Computed values

Crystal	Symmetry	System	Method	Remark	Result	expt.
CsClF2	C2/m	(010) surface, 12.1 Å film	PBEsol+D3	-	EA 2.7 eV	-
tetragonal Ba3SiO5	I4/mcm, no. 140	Sc dopant on a Ba site (10-fold site), 1/12 substitution	r2SCAN+D3(BJ)-ATM	doubtful: it includes the strain energy of another functional's geometry	energy of substitution 1.8 eV	-
tetragonal HfTi3C2N2	P4mm, no. 99	(1 1 0)-oriented surface, film 10.9 angstroms in thickness	DFT (PBEsol)	-	density of electronic states g(E) within roughly 0.2 eV on either side of the Fermi level 0.275 states/eV per atom	-
Ca4Ni	R-3m	Zn substituting for Ni, 1 in 7	HSE12s	-	density of electronic states g(E) within roughly 0.4 eV on either side of the Fermi level 0.666 states/eV per atom	-
orthorhombic RbLiAg2Br4	I222, no. 23	Au dopant on an Ag site, 1/8 substitution	r2SCAN meta-GGA	-	lattice parameter a 7.148 Å; unit cell dimension b 7.814 Å; c lattice constant 8.625 Å; avg. dopant–NN distance (2 neighbors) 2.443 Å; relative change in volume per atom 1.161 %	-
monoclinic Sr2Pt4Si3	C2, no. 5	neutral Pt on the Si site (4-fold site), supercell of 36 atoms	r2SCAN meta-GGA	-	average outward movement of the atoms coordinating the defect site 0.175 Å	-
monoclinic Y2V2O7	C2/m, no. 12	(1 1 0)-oriented surface, film 10.7 angstroms in thickness	r2SCAN meta-GGA	-	avg. NN distance r_NN 1.842 Å; vertical distance between the film's topmost and bottommost nuclei 9.724 Å; shortest interatomic distance d_min 1.694 Å	-
CaLa2Ni4Ga2	C2/m	(010) surface, 4.1 Å film	r2SCAN meta-GGA	-	density of electronic states g(E) within roughly 0.2 eV on either side of the Fermi level 0.599 states/eV per atom	-
tetragonal ScPd14Zn	P4/mmm, no. 123	neutral vacant Pd site (site 5 of 5), supercell of 32 atoms	MS-PBEl	-	density of electronic states g(E) within roughly 0.4 eV on either side of the Fermi level 1.054 states/eV per atom	-
trigonal CdZnSSe	P3m1, no. 156	neutral Zn on the Cd site (next to 4 Se), supercell of 48 atoms	PBEsol0	-	calculated largest eigenvalue gap in the neighborhood of the Fermi level 2.313 eV; calculated HOMO-LUMO energy gap ΔE_HL 2.313 eV	Cd0.5Zn0.5S0.5Se0.5 (wurtzite, P63mc): band gap = 2.43 eV (film, 300 K, optical transmission)
cubic Ag3Cd	Pm-3m, no. 221	-	r2SCAN meta-GGA	-	volume 18 A^3/atom	-
rhombohedral MgMnIn4S8	R3m, no. 160	Sb dopant on a S site (next to 3 In and 1 Mg), 1/16 substitution	r2SCAN meta-GGA	not the ground state; doubtful	M_tot per cell 9.082 μ_B	-
KNa2Sb	-	(110) film, about 8 Å thick	DFT-LDA	-	ionization energy 3.5 eV	-
hexagonal Cd3SSeTe	P6_3mc, no. 186	-	HSE06 hybrid DFT	-	calculated largest eigenvalue gap in the neighborhood of the Fermi level 0.924 eV; calculated HOMO-LUMO energy gap ΔE_HL 0.924 eV	-
triclinic Mg4ZrTiO8	P-1, no. 2	-	MACE-MPA-0 (machine-learned potential)	-	E_f -3.0 eV atom⁻¹	-
AgAlO2	P63/mmc	-	r2SCAN meta-GGA	-	lattice parameter a 2.880 Å; c lattice constant 12.26 Å	a = 2.896, c = 12.219 Å (structure determination)
orthorhombic LaAuZn2Si	Imm2, no. 44	(1 0 0)-oriented surface, film 12.7 angstroms in thickness	WC	-	density of electronic states g(E) within roughly 0.2 eV on either side of the Fermi level 0.489 states/eV per atom	-
PdZrAs2	P4/nmm	(100) surface, 3.9 Å film	HSE06 hybrid DFT	doubtful: it includes the strain energy of another functional's geometry	surface energy per unit area 1.1 J m⁻²	-
tetragonal LaPdNiSb2	P4/nmm, no. 129	(1 0 0)-oriented surface, film 6.8 angstroms in thickness	DFT-LDA	doubtful: it includes the strain energy of another functional's geometry	surface energy per unit area 1.1 J m⁻²	-
RbAgS3	-	(001) film, about 10 Å thick (on the ordered crystal's own axes), with O for the outermost S	HSE06 hybrid DFT	-	calculated minimum direct energy gap 2.358 eV	-
Na4NiTeO6	P-1	-	DFT (PBEsol)	-	highest spin moment of any atom 1.544 μ_B	-
trigonal Ru3IrCo3	P3m1, no. 156	Fe dopant on a Co site (site 6 of 6), 5.56% Fe substitution	DFT (PBEsol)	-	density of electronic states g(E) within roughly 0.4 eV on either side of the Fermi level 1.077 states/eV per atom; electron spin polarization in an energy window around E_F -9.76 %; M_tot per cell 26.26 μ_B; highest spin moment of any atom 2.305 μ_B	-
orthorhombic Hf2Au8Zn	Immm, no. 71	(0 0 1)-oriented surface, film 12.7 angstroms in thickness	mBEEF	doubtful	density of electronic states g(E) within roughly 0.2 eV on either side of the Fermi level 0.371 states/eV per atom	-
tetragonal Ca2Rh3NiGa4	P-4m2, no. 115	neutral Rh on the Ga site (site 3 of 3), supercell of 30 atoms	DFT (PBEsol)	-	density of electronic states g(E) within roughly 0.4 eV on either side of the Fermi level 0.495 states/eV per atom	-
cubic Mg2ScZn	F-43m, no. 216	neutral vacant Mg site (next to 4 Mg and 4 Sc), supercell of 32 atoms	HSE06 hybrid DFT	-	density of electronic states g(E) within roughly 0.4 eV on either side of the Fermi level 0.370 states/eV per atom	-
Pd3CuGa2	P4/mmm	(110) surface, 4.4 Å film	HSE06 hybrid DFT	-	density of electronic states g(E) within roughly 0.2 eV on either side of the Fermi level 0.345 states/eV per atom	-
tetragonal SrTiNiAs2	I-4m2, no. 119	-	HSE06 hybrid DFT	-	VRH shear modulus G 29.41 GPa; Young's modulus E in the Hill approximation 77.47 GPa; C11 128.4 GPa; C12 50.73 GPa; C13 48.68 GPa; C33 91.72 GPa	-
L12 TiAl3	-	Cd dopant on a Ti site, 1/8 substitution	BEEF-vdW	-	energy of substitution 2.8 eV	-
trigonal Se	P3121	Mg substituting for Se, 1.85% Mg	HSE06 hybrid DFT	-	calculated largest eigenvalue gap in the neighborhood of the Fermi level 1.419 eV; calculated HOMO-LUMO energy gap ΔE_HL 1.419 eV	undoped Se (grey (trigonal), P3121): band gap = 1.8 eV
trigonal Sc3UCo6Ge2	P3m1, no. 156	-	WC	doubtful: it includes the strain energy of another functional's geometry	mixing energy relative to U2Co3Ge and Sc2Co3Ge in the P63/mmc structure 28.32 meV/atom	-
orthorhombic CaTiO3	Pnma	-	r2SCAN meta-GGA	-	calculated minimum direct energy gap 2.842 eV	smallest direct gap = 3.5 eV (orthorhombic perovskite, Gamma-Gamma, approximate)
monoclinic Cd2Hg2STe3	Cm, no. 8	(0 1 0)-oriented surface, film 9.0 angstroms in thickness	r2SCAN+D3(BJ)	doubtful: it includes the strain energy of another functional's geometry	surface energy per unit area 0.3 J m⁻²	-